First-principles data

Formula	Space group	System	experiment	Functional	Result
B4Fe3Ti	Pm	on the lattice of MnFe3B4	-	GGA-PBE	net spin moment 0.22 Bohr magnetons per atom
HfSiO4	Cmmm	-	HfSiO4 (amorphous): band gap 6.0 eV	HSEsol	calculated energy gap 3.39 eV
Ni3Sn4	C2/m	-1% biaxial strain in the (100) plane	unstrained Ni3Sn4 (C2/m): band gap 0 eV (metallic, no gap)	GGA-PBEsol	calculated energy gap 0.00 eV
FeNi	R-3m	-	FeNi (alloy, Fm-3m): saturation moment per atom 1.64 μB (magnetic induction)	vdW-DF-C09	net spin moment 1.61 Bohr magnetons per atom
Cu3W4	Fmm2	-	-	PET-OMat-S (machine-learned potential)	atomic volume 14.5 Å^3/atom
IrNiSi2	Pm	-	-	GGA-PBEsol	ΔHf -0.66 eV per atom
N2TiZr	R-3m	-	-	r²SCAN	ρ 6.413 g/cm^3; mean distance to the closest neighbouring atom 2.189 Å; lattice parameter along the a axis 3.133 Å; lattice parameter c 15.27 Å; shortest distance between titanium and a neighbouring atom 2.165 Å
Hf2N7Ti5	Immm	-1.2% biaxial strain in the (001) plane	-	GFN1-xTB (tight binding)	atomic volume 9.4 Å^3/atom